SbVBi2I2 [P-6m2, no. 187] was studied in PBE+D3(BJ), where its magnetic moment equals 0.41 μB per atom.

Within HSE, In3Ga2AlSb6 [P3m1, no. 156] (remark: doubtful: the step to a band edge, which was taken from another method's bands, may not hold here) is found to have a computed smallest direct gap of 0.164 eV.

Within PW91, hcp Ru is found to have a volume of 13.8 Å³ per atom. Experiment gives Ru (P63/mmc) a volume of 13.55 Å³/atom (diffraction).

Within r2SCAN+rVV10, rhombohedral Bi2Se3 [R-3m] is found to have a volume of 29.1 Å³ per atom. As measured, it has a volume of 28.38 Å³/atom (diffraction).

NaLiSe [P4/nmm, no. 129] was studied in GGA-PBEsol, where its formation energy equals -1.12 eV per atom.

Within r²SCAN, Ti2VWSi8 [C222, no. 21] (-2% (001) biaxial strain) is found to have a density of states within about 0.4 eV of the Fermi level of 0.323 states/eV per atom and a mean in-plane stress, positive in tension of -9.505 GPa.

Within MACE-MPA-0 (machine-learned potential), PbGeSi2N4O2 [P1, no. 1] is found to have a bulk modulus of 80 GPa.

InAl2 [I4/mmm] was studied in DFT-LDA, where its density of states within about 0.2 eV of the Fermi level equals 0.434 states/eV per atom.

Within GGA-PBEsol, TaVO5 [Pm, no. 6] (at 1.5 GPa) is found to have a longest distance from O to its first shell of neighbours of 2.123 Å and a change in volume of -1.657 %.

ScZnTlC2 [P-4m2] (at 5 GPa) was studied in DFT-LDA (remark: doubtful), where its density of states within about 0.2 eV of the Fermi level equals 0.139 states/eV per atom.

MgPb [P-6m2, no. 187] was studied in PBE+D3(BJ)+SOC, where its volume equals 25.9 Å³ per atom.

A sheet of SnS was studied in GGA-PBE, where its computed band gap equals 1.28 eV.

NaTaN2 [R-3m] (on the lattice of CuTaN2) was studied in TPSS, where its electron effective mass equals 0.77 electron masses.

Within DFT-LDA, Zr2Nb3N5 [P-6m2, no. 187] is found to have a density of 8.030 g/cm³, a mean distance to the nearest neighbour of 2.216 Å, a lattice constant a of 2.978 Å, a lattice constant c of 14.30 Å and a mean distance from the Zr site to its 6 nearest neighbours of 2.275 Å.

Within SevenNet-0 (machine-learned potential), TaMnZnAl9 [P-6m2, no. 187] (remark: without LO-TO splitting) is found to have a highest zone-center phonon of 358 cm⁻¹.

Within DFT-LDA, AgCuCl2 [P3m1, no. 156] (+1.2% (0001) biaxial strain) is found to have a hole mass (harmonic mean over directions) of 0.645 m_e, an energy relative to the unstrained cell of 0.494 meV/atom and a mean in-plane stress, positive in tension of 0.424 GPa.

Within PBE0@PBE, InGa3O6 [R3] is found to have a computed band gap of 4.51 eV. In experiments on (In0.25Ga0.75)2O3 (alloy), the band gap is 4.55 eV (PLD film).

Within EAM (force field), CoAg2Cu2 [R3m, no. 160] is found to have an elastic constant C44 of 32.71 GPa, a Poisson's ratio (Hill average) of 0.367, a longitudinal speed of sound in a polycrystal of 4.323 km/s, a transverse speed of sound in a polycrystal of 1.980 km/s and an elastic Debye temperature of 274.4 K.

Within PET-OMat-S (machine-learned potential), HfRuPtSi2 [I-4m2, no. 119] (remark: without LO-TO splitting) is found to have a highest zone-center phonon of 558 cm⁻¹.

Within DFT-LDA, wurtzite SiGe [P63mc] is found to have a computed band gap of 0.36 eV. Experiment gives Si0.5Ge0.5 (alloy, amorphous) an optical gap of 1.45 eV (film, hydrogenated a-Si,Ge:H, about 50 at.% Ge, glow discharge, Tauc plot).

Within SCAN, Cd3ZnSeTe3 [R3m] (at 0.5 GPa) is found to have a hole mass (harmonic mean over directions) of 0.208 m_e.

Within HSE, MgZn4O5 [I-4m2] is found to have a computed band gap of 2.77 eV. Experiment gives Zn0.8Mg0.2O (alloy, wurtzite, P63mc) an optical gap of 3.75 eV (film, 300 K, nominal composition, Mg fraction 0.1725 by EDX, Tauc plot of absorption).

SnSi3O8 [C2/m, no. 12] (+1% (010) biaxial strain) was studied in GGA-PBEsol, where its lowest optical phonon at the zone centre (negative if imaginary) equals 164.5 cm⁻¹, its mean electronic relative permittivity equals 3.767 and its long-wavelength refractive index (mean over directions) equals 1.941.

Within GGA-PBEsol, BaZrPb2Se7 [Imma, no. 74] (remark: doubtful: the gap is so narrow that the bands may be crossed or inverted) is found to have a computed band gap of 0.13 eV.

Within MACE-MPA-0 (machine-learned potential), AgLiO [P63/mmc, no. 194] (remark: without LO-TO splitting) is found to have a highest zone-center phonon of 611 cm⁻¹.

Sr2IrO4 [I4/mmm, no. 139] (at 6 GPa) was studied in GGA-PBE, where its density of states within about 0.2 eV of the Fermi level equals 0.525 states/eV per atom.

SnSi3 [R-3m, no. 166] (lattice parameters set to GeSi3 values) was studied in MACE-MPA-0 (machine-learned potential), where its elastic constant C44 equals 17.44 GPa, its Poisson's ratio (Hill average) equals 0.412, its longitudinal speed of sound in a polycrystal equals 6.077 km/s, its transverse speed of sound in a polycrystal equals 2.351 km/s and its elastic Debye temperature equals 287.4 K.

Within vdW-DF-cx, MgGeO2 [P4mm, no. 99] is found to have a formation energy of -1.76 eV per atom.

Within SevenNet-l3i5 (machine-learned potential), YAlS3 [R-3c, no. 167] (remark: without LO-TO splitting) is found to have a highest zone-center phonon of 379 cm⁻¹.

Within GGA-PBE, monoclinic LaTaO4 is found to have a computed band gap of 3.48 eV.

Within GW (G0W0@PBE), ZnSiN2 [R3m, no. 160] is found to have a computed band gap of 1.81 eV.

Within GGA-PBE, HfZrO4 [Pban, no. 50] is found to have a computed band gap of 4.26 eV.